Compound, Space group, Case, Functional, Result, measured
Cs5Mn6Sb4As2, I4/mmm, -, DFT-PBE, ΔEf -0.2 eV/atom, -
monoclinic V2Cr3TlSe8, C2/m, -, DFT-r2SCAN, ΔEf -0.9 eV/atom, -
monoclinic LuAgNa2Cl6, P2_1/c, -, DFT-r2SCAN, atomic volume 24 Å^3/atom, -
cubic MgCu2O4, Fd-3m, "double counting: following, kelvin: 600", PBEsol+DMFT at 600 K, "smaller of the magnetic-ion shares of the valence and conduction band edge states in DMFT, taken as 0 when no gap exists or a wide band sets it 38 %", -
MnCo4P, Cmcm, transition: Curie, "PBE force theorem, mean field", Curie point from molecular-field theory with force-theorem exchange constants 1194 K, -
cubic SnFe7, Im-3m, -, DFT-r2SCAN, ρ_calc 8.26 g/cc; energy above the convex hull of competing phases 73 meV per atom; E_coh per atom 4.42 eV/atom; DOS at the Fermi level 0.47 per eV per atom, -
wurtz-stannite MgCu2SiS4, -, -, DFT-PBE, modulus of rigidity (G) 29 GPa; modulus of elasticity in tension 77 GPa, -
rhombohedral Be2LuLi2As3, R-3m, -, r2SCAN+rVV10, ρ_calc 5.44 g/cc; E_coh per atom 3.80 eV/atom, -
orthorhombic MnSe2H2, Fdd2, -, r2SCAN+rVV10, ρ_calc 3.66 g/cc; energy above the convex hull of competing phases 68 meV per atom; E_coh per atom 3.05 eV/atom, -
tetragonal NiCuNaF6, P4_2/m, -, r2SCAN+U, energy by which FM order is favored over the best competing order -153 meV per magnetic atom, -
cubic NiCs2I6, Fm-3m, -, r2SCAN+rVV10, total magnetic moment per atom 0.0 μB/atom, -
trigonal PtKRbC2, P-3m1, -, r2SCAN+rVV10, computed bandgap energy 1.1 eV, -
orthorhombic strontium iodide, Pnma, -, r2SCAN+rVV10, ρ_calc 4.11 g/cc; energy above the convex hull of competing phases 23 meV per atom; E_coh per atom 3.54 eV/atom, "SrI2 (Pbca): density 4549 kg/m³ (298 K), cohesive energy 224.2 kcal/mol"
trigonal NbTi2Cl6, P-31m, -, r2SCAN+U+rVV10, computed direct band gap 1.80 eV, -
scheelite-type KTcO4, I41/a, -, DFT-HSE06, computed direct band gap 4.72 eV, -
CeRu2B2C, I4/mmm, no spin, DFT-r2SCAN, ρ_calc 8.29 g/cc; E_coh per atom 6.49 eV/atom; DOS at the Fermi level 0.763 per eV per atom, -
orthorhombic Nd2Li2Si3, Cmcm, -, DFT-PBE, ρ_calc 4.62 g/cc; energy above the convex hull of competing phases -16 meV per atom; DOS at the Fermi level 0.18 per eV per atom, -
cubic Cu3La3Sb4, I-43d, -, DFT-r2SCAN, ρ_calc 7.52 g/cc; energy above the convex hull of competing phases -5 meV per atom; E_coh per atom 4.32 eV/atom, -
orthorhombic Mg2InO5B, Cmc2_1, -, DFT-r2SCAN, bulk modulus B0 152 GPa, -
orthorhombic Nb4B3C2, Cmcm, -, DFT-r2SCAN, atomic volume 11 Å^3/atom, volume 10.55 Å³/atom (diffraction)
Tl2Pd3Se4, Fmmm, -, DFT-r2SCAN, total magnetic moment per atom 0.0 μB/atom, -
orthorhombic TaHf2LaN5, Cmcm, -, DFT-PBE, total magnetic moment per atom 0.0 μB/atom, -
MgCoH3, R-3c, -, DFT-r2SCAN, ΔEf -0.2 eV/atom, -
orthorhombic SnLi5, Cmcm, -, DFT-r2SCAN, maximum local magnetic moment 0.11 μ_B; volume magnetization μ0M 0.10 T; magnitude of the spin polarization at the Fermi level 18 %; energy by which FM order is favored over the best competing order 14 meV per magnetic atom, -